PET-OMat-S (machine-learned potential) predicts that delafossite copper aluminum dioxide (R-3m, rhombohedral) (+2% [0001] uniaxial strain) has a volume of 10.3 Å³/atom. In the lab, unstrained CuAlO2 (R-3m) shows a volume of 10.04 Å³/atom (diffraction).

PET-MAD-S 1.6 (machine-learned potential) predicts that AgGa₂PSe₂ (I-4m2, tetragonal) has a shear modulus (Hill average) of 24.13 GPa, a Young's modulus (Hill average) of 63.85 GPa, an elastic constant C11 of 103.7 GPa, an elastic constant C12 of 25.15 GPa, an elastic constant C13 of 47.28 GPa and an elastic constant C33 of 95.83 GPa.

DFT-LDA gives Li₃H₃I₂ClBr₃ (Cm, monoclinic) a volume of 21.6 Å³/atom.

mTASK predicts that PdAgC₄N₄ (Cmcm, orthorhombic) has a density of states within about 0.4 eV of the Fermi level of 0.258 states/eV per atom.

DFT (PBEsol) predicts that BaZnTiSe4 (P4/nbm) has an elastic Debye temperature of 202.7 K.

HSE06 hybrid DFT predicts that Ca₂PF (Pmmn, orthorhombic) ((001) plane strained biaxially by +1%) has a calculated smallest direct gap of 1.979 eV, an energy relative to the unstrained cell of 1.508 meV/atom and a mean in-plane stress, positive in tension of 1.107 GPa.

r2SCAN meta-GGA predicts that Sc6BiSb3Te2 (C2) has a density of states within about 0.4 eV of the Fermi level of 0.452 states/eV per atom, a highest zone-centre vibration of the computed cell of 221.4 cm⁻¹ and an energy of mixing from Sc3Sb2Te and Sc3Bi2Te in the Immm structure of -0.082 meV/atom.

r2SCAN meta-GGA gives W (Pm-3n) (+1.5% biaxial strain in the (001) plane) a volume of 16.5 Å³/atom. In the lab, unstrained W (Pm-3n) shows a volume of 16.42 Å³/atom (diffraction).

DFT (PBEsol) predicts that ScAlN₂ (I4₁/amd, tetragonal) ((001) plane strained biaxially by +0.75%) has a calculated band gap of 0.91 eV.

DFT (PBEsol) predicts that Ga₂Al₂P₃Sb (P3m1, trigonal) has a lowest optical phonon at the zone centre (negative if imaginary) of 44.48 cm⁻¹, a mean lattice thermal conductivity at 300 K of 21.68 W/(m K), a lattice thermal conductivity across the c axis at 300 K of 27.20 W/(m K), a lattice thermal conductivity along the c axis at 300 K of 10.65 W/(m K) and a mean lattice thermal conductivity at 300 K with a single isotope of each element of 22.04 W/(m K).

HSE12s gives Ag₂CdGeS₃Se (Cm, monoclinic) a calculated smallest direct gap of 1.567 eV, a hole mass (harmonic mean over directions) of 0.445 m_e, a shear modulus (Hill average) of 18.09 GPa, a Young's modulus (Hill average) of 48.93 GPa, a Poisson's ratio (Hill average) of 0.352 and a longitudinal speed of sound in a polycrystal of 3.997 km/s.

HSE06 hybrid DFT predicts that InVO₂ (R-3m, rhombohedral) has a transverse speed of sound in a polycrystal of 2.756 km/s and an elastic Debye temperature of 393.4 K.